Task: estimate the optB88-vdW result for the Cu$_{\mathrm{Co}}$ defect in tetragonal CsCo$_2$As$_2$ (I4/mmm, No. 139) (1 out of 10).
Answer: density of states within about 0.4 eV of the Fermi level 0.632 states/eV per atom

Q: What does r2SCANh give for the neutral V$_{\mathrm{In}}$ defect (next to 4 As) in trigonal In$_2$Ga$_4$As$_5$Sb (P3m1, No. 156) (36-atom simulation cell)?
A: The largest spin moment on one atom is 0.314 μB.

Q: What does rVV10 give for monoclinic Pb$_4$S$_3$O (Pm, No. 6)?
A: The volume is 26.5 Å³ per atom.

Task: estimate the DFT-PBEsol result for ilmenite-type cobalt titanium trioxide.
Answer: density of states within about 0.2 eV of the Fermi level 0.662 states/eV per atom, spin polarisation near the Fermi level -100 % and largest spin moment on one atom 2.450 μB
As measured, it has an ordered moment of 3.08 μB (ilmenite, for Co, 1.5 K, neutron powder diffraction).

Task: estimate the PET-OMAD-S (machine-learned potential) result for the (101) facet of tetragonal Ta$_2$Si (ditantalum silicide) (I4/mcm, No. 140) (7.8 Å slab).
Answer: surface energy 2.74 J/m²

Task: estimate the DFT-PBE result for the (100) facet of orthorhombic RuPtO$_4$ (Cmmm, No. 65) (6.4 Å slab).
Answer: density of states within about 0.2 eV of the Fermi level 0.606 states/eV per atom, spin polarisation near the Fermi level 23.91 % and largest spin moment on one atom 0.623 μB

Q: What does PBE0@PBE give for the (010) facet of orthorhombic Ga$_2$AlN$_3$ (Immm, No. 71) (6.2 Å slab)?
A: The electron affinity is 3.29 eV.

Task: estimate the MACE-MPA-0 (machine-learned potential) result for the neutral Te$_{\mathrm{Se}}$ defect in a sheet of Sb$_2$SeTe$_2$ (35-atom cell, chemical potentials of the pure elements).
Answer: defect formation energy 0.11 eV

Q: What does DFT (r2SCAN) give for the (10$\bar{1}$0) facet of trigonal ZrTa$_2$C$_3$ (P$\bar{3}$m1, No. 164) (11.0 Å slab)?
A: The work function is 4.46 eV.

Q: What does DFT-PBE give for monoclinic Nb$_2$V$_2$CN$_3$ (Cm, No. 8)?
A: The density of states within about 0.2 eV of the Fermi level is 0.466 states/eV per atom.

Task: estimate the DFT (LDA) result for trigonal Sn$_3$SSe$_5$ (P31m, No. 157).
Answer: lowest optical phonon at the zone centre (negative if imaginary) 46.64 cm⁻¹

Q: What does r2SCAN+D3(BJ) give for the (0001) surface of 4H-Ge (P63/mmc) (19.7 Å film, hydrogen-capped)?
A: The ionization potential is 4.41 eV.

Q: What does DFT-PBEsol give for the (11$\bar{2}$0) facet of rhombohedral InGaTe$_2$ (R$\bar{3}$m, No. 166) (6.3 Å slab)?
A: The mean distance to the nearest neighbour is 2.801 Å, the distance between the film's outermost nuclei is 5.338 Å and the shortest distance between two atoms is 2.541 Å.

Task: estimate the DFT (r2SCAN) result for the (010) facet of monoclinic TaNbO$_5$ (P2$_1$/m, No. 11) (9.6 Å slab).
Answer: ionization potential 6.45 eV

Task: estimate the PW91 result for S incorporated on the N sublattice (next to 6 Nb) in Nb2WCN2 (#156) (1-in-8 replacement).
Answer: density of states within about 0.4 eV of the Fermi level 0.149 states/eV per atom

Task: estimate the DFT (r2SCAN) result for the (110) facet of B2 RuTi (Pm$\bar{3}$m, No. 221) (12.9 Å slab).
Answer: work function 4.49 eV